r2SCAN gives Sc3Ir4 [I4/mmm] (no spin) a volume per atom of 16.3 Å³/atom.

r²SCAN+rVV10 predicts that YCrNbO7 [R3m] has a volume per atom of 15.9 Å³/atom.

r2SCAN gives Ca2SiO4 (dicalcium silicate) [Pbam] a calculated minimum direct energy gap of 4.11 eV.

r2SCAN gives In2MoO3 [Pm] a D_calc of 6.26 g cm⁻³, a signed distance to the hull of all other phases (positive above) of 291 meV/atom, a cohesive energy of the solid of 4.44 eV per atom and a N(E_F) of 0.17 per eV per atom.

r2SCAN gives cubic perovskite barium zirconate a volume per atom of 14.9 Å³/atom. In experiments on BaZrO3 (Pm-3m), the volume is 14.73 Å³/atom (diffraction).

r2SCAN gives MgSc2O4 [Pbam] a bulk modulus B_0 of 170 GPa.

r²SCAN+U predicts that Eu2MoO4 [Pbca] (remark: the magnetic order is undecided) has a net magnetization of 0.00 μB/atom.

r²SCAN+U gives Ti2VO6 [Cc] a volume per atom of 10.3 Å³/atom.

r2SCAN gives the (201) surface of Mg3MoN4 [C2/m] an ionization energy of 4.02 eV.

r2SCAN gives SiS2 [P42/nmc] a formation energy from the elements of -0.69 eV per atom. In experiments on SiS2 (Ibam), the formation enthalpy is -250 kJ/mol (298 K, thermochemical tables).

HSE06 predicts that monoclinic calcium ferrate(IV) has a calculated minimum direct energy gap of 1.49 eV and a D_calc of 4.51 g cm⁻³.

r2SCAN predicts that Zn4HfN4 [Pbam] (non-spin-polarized) has a volume per atom of 11.8 Å³/atom.

r2SCAN gives NbFe6Al5 [P2/m] a formation energy from the elements of -0.19 eV per atom.

r²SCAN+rVV10 predicts that NiTiTe4 [P3m1] has a volume per atom of 25.6 Å³/atom.

r2SCAN gives Sr2N3H [I41md] a volume per atom of 14.7 Å³/atom.

r2SCAN predicts that Sr3Ti2VN6 [P4/nmm] has a modulus of rigidity (G) of 51 GPa and a modulus of elasticity of 137 GPa.

r2SCAN predicts that the (101) surface of SnNbO3F [Pna21] has a specific surface energy of 0.62 J/m2.

HSE06 gives NaInSnO4 [P21/c] a calculated minimum direct energy gap of 3.47 eV, a calculated band-gap energy (incl. SOC) of 3.36 eV, a D_calc of 6.19 g cm⁻³ and a signed distance to the hull of all other phases (positive above) of -4 meV/atom.

PBEsol gives Cr2P (dichromium phosphide) [Pnma] a formation energy from the elements of -0.45 eV per atom.

r²SCAN+U gives thortveitite-type chromium(II) diphosphate a volume per atom of 11.7 Å³/atom. As measured, Cr2P2O7 (C2/c) has a volume of 11.83 Å³/atom (140 K, diffraction).

r2SCAN gives the (112) surface of beta-tantalum oxynitride [P21/c] a specific surface energy of 1.69 J/m2.

r²SCAN+U predicts that MnTeO4 [I41md] has a modulus of rigidity (G) of 64 GPa and a modulus of elasticity of 170 GPa.

r2SCAN gives FeSi3 [Cmmm] a D_calc of 4.34 g cm⁻³, a signed distance to the hull of all other phases (positive above) of 94 meV/atom, a cohesive energy of the solid of 4.79 eV per atom and a N(E_F) of 0.28 per eV per atom.

r2SCAN predicts that Os3TaO8 [Immm] has a volume per atom of 11.0 Å³/atom.